RhSn in P6$_{3}$/mmc, hexagonal by GGA-PBE => volume per atom 19.6 Å3/atom [experimental value: RhSn (P213): volume 16.92 Å³/atom (diffraction)]
Ti$_{3}$NiSi$_{4}$ in Pm, monoclinic, at 7.5 gigapascals by optB88-vdW => volume per atom 13.6 Å3/atom
Sr2ZrTiO6 in Amm2, started as Amm2 by GGA-PBE => volume per atom 13.6 Å3/atom
In4PAs3 in Amm2 by GGA-PBE => volume per atom 28.6 Å3/atom
Hf$_{3}$Pt in P6$_{3}$/mmc, hexagonal by GGA-PBEsol => volume per atom 19.1 Å3/atom
α-Sn in Fd-3m by AM05 => volume per atom 35.3 Å3/atom [experimental value: volume 34.19 Å³/atom (diffraction)]
GaAlO3 in R32 by PET-OMat-S (machine-learned potential) => volume per atom 9.4 Å3/atom
Co2Ni6Si3Ge in P3m1 by GGA-PBEsol => volume per atom 10.7 Å3/atom
Hf$_{2}$Zr$_{2}$CN$_{3}$ in Imm2, orthorhombic, -2% (010) biaxial strain by GGA-PBEsol => volume per atom 11.4 Å3/atom
GeSc$_{2}$SeTe$_{3}$ in Imm2, orthorhombic, +4.5% (100) biaxial strain by r2SCAN meta-GGA => volume per atom 30.2 Å3/atom
CdCl$_{2}$ in Pnnm, orthorhombic by LAK => volume per atom 25.5 Å3/atom [experimental value: CdCl2 (R-3m): volume 24.94 Å³/atom (diffraction)]
CdHgZn2Se4 in P3m1, P3m1 order with 30% unlike pairs by Stillinger-Weber (force field) => volume per atom 25.2 Å3/atom